First-principles data

DFT-PBEsol gives the (100) surface of Pu2Rh2In (P4/mbm) (7.4 Å film) a density of states within about 0.2 eV of the Fermi level of 3.047 states/eV per atom, a spin polarisation near the Fermi level of 80.60 % and a largest spin moment on one atom of 4.878 μB.

DFT-r2SCAN gives Ni substituting for Ag (site 1 of 2) in PtAu5Ag4 (P4/mmm) (1 in 16) a density of states within about 0.4 eV of the Fermi level of 0.391 states/eV per atom.

TM gives a thin film exposing the (10-10) face of Zr3C2N (approximately 8 Å thick, {211} in cubic notation, with boron replacing the outermost carbon) a calculated band gap of 0.00 eV.

HSE12s gives a hafnium oxide(1 0 0) slab (Pmn2_1) (5.1 Å thick) a calculated smallest direct gap of 4.516 eV. In experiments on bulk HfO2 (monoclinic, P21/c), the smallest direct gap is 5.61 eV (powder, 300 K, diffuse reflectance).

MACE-MPA-0 (machine-learned potential) predicts that LaY4Ag (P4/mmm) has a formation energy of -0.09 eV/atom.

r2SCAN+D4 predicts that an ε-indium sulfide(10-10) slab (7.6 Å thick) has a calculated band gap of 1.95 eV. In experiments on bulk In2S3 (I41/amd), the band gap is 1.96 eV.

DFT-HSE06 gives a Ta3Mo(0 0 1) slab (Pmma) (9.2 Å thick) a work function of 5.02 eV.

HISS gives a MgHfSn2(10-10) slab (R-3m) (5.7 Å thick) a calculated band gap of 0.00 eV.